crystal, space group, case, theory, volume per atom [A^3/atom], measured
γ-CuTi-type TiAg, -, uniaxial strain ∥ [100]: +0.75%, PET-MAD-S 1.6 (machine-learned potential), 17.3, unstrained TiAg (P4/mmm): volume 17.17 Å³/atom (diffraction)
KTlMnO2, Ama2, -, PBE+U, 19.8, -
Ge2NPO, Cc, "biaxial ε∥ = +3.6%, (001) plane", PET-OMat-S (machine-learned potential), 18.2, -
rock salt GeTe, -, -, DFT (PBEsol), 25.6, volume 27.27 Å³/atom (diffraction)
MoSe2, Pa-3, at 3 GPa, DFT (PBEsol), 19.3, -
β-quartz SiO2, -, -, BKS (force field), 13.8, volume 13.23 Å³/atom (diffraction)
TiNbGe4, F222, at a pressure of 20 GPa, DFT (PBE), 14.6, -
LaSc2S4I, P4/mmm, -, DFT (PBEsol), 29.7, -
ZnSnN2, Pmn21, -, SevenNet-l3i5 (machine-learned potential), 14.1, -
In2GaAlO6, R3, +2% uniaxial strain along [0001], DFT (PBE), 11.2, -
Al2SeS, P3m1, "biaxial ε∥ = -0.8%, (0001) plane", PBE+D3(BJ), 22.6, -
Ce2ZrO6, P-3m1, -, DFT (PBE), 12.8, -